Calculations on Al4Co2Cs3F21 in No. 20 with r²SCAN+rVV10 yield an average volume per atom of 14.1 Å³ per atom. With r²SCAN, we obtain for Hg3CuLa4 in No. 123 a ρ_calc of 9.00 g/cm³, a signed distance to the hull of all other phases (positive above) of 17 meV atom⁻¹, a cohesive energy of the solid of 3.08 eV per atom and a density of states at the Fermi energy of 0.89 per eV per atom. Calculations on U4Os7Si6 in Im-3m with GGA-PBE yield a site magnetic moment (max.) of 0.66 μB, a magnetization of 0.10 T, a Fermi-level spin polarization magnitude of 75 % and an energy change from FM to the most stable non-FM ordering of 2 meV per magnetic atom. As measured, CuCs2SbCl6 (double perovskite, Fm-3m) has an optical gap of 1.5 eV (film, 298 K, direct, UV-Vis Tauc plot). With HSEsol, we obtain for double perovskite CuCs2SbCl6 a calculated minimum direct energy gap of 2.88 eV, a calculated electronic band gap E_g with SOC included of 1.63 eV, a ρ_calc of 4.03 g/cm³ and a signed distance to the hull of all other phases (positive above) of 26 meV atom⁻¹. With GGA-PBEsol, we obtain for LaNi9Si4 in I4/mcm a ρ_calc of 7.57 g/cm³ and a density of states at the Fermi energy of 0.71 per eV per atom. Calculations on Ru2Ca in No. 227 with r²SCAN yield an average volume per atom of 17.9 Å³ per atom. Calculations on B20 ruthenium monosilicide with r²SCAN+rVV10 yield a modulus of rigidity (G) of 117 GPa and a Young's modulus of elasticity of 300 GPa. Calculations on HgBaSe2 in No. 26 with a Pourbaix diagram (r²SCAN+rVV10, with tabulated energies of ions and oxides) yield a maximum fraction of atoms other than O and H dissolved or released as gas at pH 7 between −0.7 and 0.7 V of 75 %, a volume ratio of oxygen-containing solid products to the parent phase at its least stable potential between −0.7 and 0.7 V at pH 7 of 0.0 and a highest energy above the Pourbaix hull at pH 7 for potentials from −0.7 to 0.7 V of 0.61 eV per atom. Experiment gives MgWO4 (P2/c) a density of 6.89 g/cm³. Calculations on wolframite-type magnesium tungsten oxide with r²SCAN yield a ρ_calc of 6.89 g/cm³ and a cohesive energy of the solid of 6.16 eV per atom. Calculations on MoVKO6 in No. 1 with r²SCAN+rVV10 yield a magnetic moment per atom of 0.00 μB per atom. Calculations on lithium hexafluoroantimonate(V) in No. 148 with GGA-PBE yield a heat of formation of -2.50 eV per atom. With r²SCAN, we obtain for iron mononitride in No. 216 a ρ_calc of 5.30 g/cm³, a signed distance to the hull of all other phases (positive above) of -106 meV atom⁻¹ and a cohesive energy of the solid of 4.88 eV per atom. With GGA-PBE, we obtain for Ir3OsEu2Si4 in No. 115 a heat of formation of -0.89 eV per atom. As measured, CoO (Fm-3m) has a volume of 9.65 Å³/atom (diffraction). Calculations on zinc blende cobalt monoxide with r²SCAN yield an average volume per atom of 11.4 Å³ per atom. Calculations on Eu3SiO5 in No. 140 with r²SCAN yield a calculated band gap of 0.32 eV. Calculations on LiRuO3 in R32 with r²SCAN linear response, mean field yield a Néel temperature in the mean-field approximation (linear response) of 1036 K. Calculations on MnMg3S4 in No. 215 with r²SCAN+rVV10 yield a site magnetic moment (max.) of 4.22 μB, a magnetization of 0.00 T and an energy change from FM to the most stable non-FM ordering of -4 meV per magnetic atom. Calculations on MgFeCo in Imma with GGA-PBE yield an average volume per atom of 13.6 Å³ per atom. With r²SCAN, we obtain for Lu2NpSc2Pt5 in P21/m an average volume per atom of 20.3 Å³ per atom. With r²SCAN, we obtain for EuZrB2O6 in No. 11 a heat of formation of -3.10 eV per atom. With GGA-PBE, we obtain for NbTa4B5 in No. 63 a heat of formation of -0.82 eV per atom. Calculations on Nb2Ti in No. 139 with GGA-PBE yield a ρ_calc of 7.27 g/cm³, a signed distance to the hull of all other phases (positive above) of 41 meV atom⁻¹, a cohesive energy of the solid of 6.38 eV per atom and a density of states at the Fermi energy of 2.01 per eV per atom. With r²SCAN+rVV10, we obtain for NbMoO5Cl in Pm an average volume per atom of 15.6 Å³ per atom. Calculations on AlMn3TlO8 in No. 166 with HSE yield a calculated minimum direct energy gap of 3.16 eV.